| Crystal | Space group | Method | Remark | Volume [Å³ per atom] | experiment |
|---|---|---|---|---|---|
| orthorhombic Y2Se2Te | Immm | HSE06 hybrid DFT | - | 32.1 | - |
| monoclinic Pd2SeS3 | P21 | rVV10 | - | 20.4 | - |
| orthorhombic InGa4Sb5 | Imm2 | r2SCAN meta-GGA | - | 30.0 | - |
| triclinic Au2CuAg3In8 | P1 | r2SCAN meta-GGA | - | 21.8 | - |
| Li2ZnSi | P63/mmc | rVV10 | - | 15.9 | Li2ZnSi (P-3m1): volume = 16.06 Å³/atom (diffraction) |
| trigonal Ru2CoNi3 | P3m1 | DFT (PBEsol) | - | 11.6 | - |
| Te2As2Se | R-3m | HSE06+D3 | - | 26.0 | - |
| HgSbP | P3m1 | r2SCAN meta-GGA | doubtful: it relaxed to a cell whose proportions differ from the given one's by over 8% | 25.5 | - |
| ZrSn2S2Se4 | Cm | PET-MAD-S 1.6+D3(BJ) (machine-learned potential) | - | 25.1 | - |
| tetragonal K3RbCu2Au2Cl4Br8 | P-4m2 | HSE06 hybrid DFT | - | 31.0 | - |
| monoclinic CdHgZn3Se5 | Cm | PET-OMAD-S (machine-learned potential) | - | 24.7 | - |
| monoclinic NbWS4 | Cm | rev-vdW-DF2 | - | 18.4 | - |
| Zn2HfSiO6 | R3 | HSE06 hybrid DFT | - | 9.9 | - |
| TiSn2TaSe6S2 | Pm | r2SCAN+D3(BJ) | - | 24.2 | - |
| Fe2Co2PtNi | P-3m1 | EAM (force field) | - | 11.4 | - |
| monoclinic WTi2SiC4 | Pm | r2SCAN meta-GGA | - | 12.3 | - |
| monoclinic ZrSnGeSiO8 | Pm | DFT (PBEsol) | - | 10.5 | - |
| tetragonal NbIr8 | I4/mmm | DFT (PBEsol) | - | 14.3 | - |
| MgHgS2 | Cm | HSE06 hybrid DFT | - | 24.2 | - |
| pyrochlore Cd2Ta2O7 | - | HSE06 hybrid DFT | - | 12.8 | volume = 12.71 Å³/atom (diffraction) |
| B4As3P | P63mc | MS1 | - | 13.2 | - |
| hexagonal Li2Ba2SbBi | P-6m2 | r2SCAN meta-GGA | - | 32.9 | - |
| orthorhombic TaTi2Cr3P3 | Amm2 | PET-OMat-S (machine-learned potential) | - | 12.9 | - |
| trigonal Ca6SO2Cl6 | P-31m | PBEsol+D3 | - | 21.4 | - |